Calculated properties

Compound & Space group & observed & Theory & Result \\
\hline
Li$_2$O (lithium oxide) & Fm-3m & bulk modulus = 75 GPa (antifluorite (alpha), powder XRD under pressure) & optB88-vdW & bulk modulus 83 GPa \\
MoW$_4$Nb$_5$ & P4/mmm & - & HSE06 & lowest optical phonon frequency at Γ (imaginary shown as negative) 39.16 cm⁻¹ \\
Nb$_2$ZrSiC$_4$ & R3m & - & PET-OMat-S (machine-learned potential) & C$_{11}$ 177.4 GPa; C$_{12}$ 410.1 GPa; C$_{13}$ 149.8 GPa; C$_{33}$ 441.7 GPa; C$_{44}$ -576.4 GPa \\
BiSbTe$_2$Se$_2$ & Cm & - & AK13 & theoretical band-gap energy 0.8 eV \\